First-principles data

We ran DD-RSH-CAM on MgCd3SSe3 in R3m and found that its theoretical energy gap is 2.34 eV.
We ran PBEsol on KNbSe3 in Amm2 and found that its frequency of the lowest Γ-point optical mode (negative values denote imaginary frequencies) is 47.83 1/cm.
When Pd5Tl in Cmmm is calculated with r2SCAN, the density is 12.77 g/cm^3, the mean nearest-neighbor separation is 2.779 Å, the a-axis lattice constant is 3.984 Å, the unit-cell parameter b is 11.82 Å, the cell parameter along the c axis is 4.068 Å and the mean distance between the palladium site and the 12 closest atoms is 2.824 Å.
We ran HSE12 on Pb4Hg2Se4TeS in Cm and found that its theoretical lowest direct bandgap is 1.219 eV and its hole effective mass mh* harmonically averaged over directions is 0.379 m_0.
When HfLiZn in P-6m2 is calculated with PBEsol, the ρ(300 K) is 57.2 μΩ cm.
We ran PBEsol on RbK4CuO2S in P4/mmm (remark: doubtful) and found that its low-frequency dielectric constant is 9.4.
When ZrNbGa in I4/mmm is calculated with HSE06, the mean atomic volume is 18.8 A^3/atom.
When NaAgZnSnS4 in I-4 is calculated with r2SCAN, the mean atomic volume is 23.7 A^3/atom.
When Fe2Ni2Tl in R-3m is calculated with PBEsol, the density of electronic states g(E) within roughly 0.2 eV on either side of the Fermi level is 1.049 states/eV per atom, the spin polarization near the Fermi level is -60.07 %, the Voigt–Reuss–Hill shear modulus is 32.02 GPa, the E_VRH is 89.97 GPa, the elastic constant C11 is 272.9 GPa and the elastic constant C12 is 129.7 GPa.
When In2Ga3AsBi4 in Imm2 is calculated with PBEsol (remark: metallic, and in good metals electrons carry most of the heat; the lattice part leaves out scattering by electrons, so may be too high), the frequency of the lowest Γ-point optical mode (negative values denote imaginary frequencies) is 21.37 1/cm, the average κL at 300 K is 2.448 W m-1 K-1 and the average lattice thermal conductivity of the isotopically pure crystal at 300 K is 2.452 W m-1 K-1.
When Fr2LiScBr2Cl4 in I4/mmm is calculated with r2SCAN+SOC, the hole effective mass mh* harmonically averaged over directions is 1.380 m_0.
We ran TPSS on ScInAlN3 in P3m1 (-1.5% uniaxial strain along [1-100]) and found that its mean atomic volume is 10.9 A^3/atom.
We ran r2SCAN+SOC on TaVB4 in P6/mmm and found that its density of electronic states g(E) within roughly 0.2 eV on either side of the Fermi level is 0.376 states/eV per atom.
When NaLiHgF6 in P312 is calculated with HSE06, the density of electronic states g(E) within roughly 0.2 eV on either side of the Fermi level is 0.994 states/eV per atom.
When delafossite ScCuO2 in R-3m is calculated with r2SCAN, the a-axis lattice constant is 3.216 Å, the cell parameter along the c axis is 17.03 Å, the density is 4.589 g/cm^3, the mean nearest-neighbor separation is 1.895 Å, the shortest center-to-vertex distance in the O coordination polyhedron is 1.822 Å and the maximum first-shell bond length around oxygen is 1.822 Å. Experiment gives it a = 3.216, c = 17.089 Å (3-layer polytype, diffraction).
We ran SCAN on Rb2CdZnF6 in Fm-3m (remark: doubtful: it includes the strain energy of another functional's geometry) and found that its ΔEf is -2.77 eV/atom.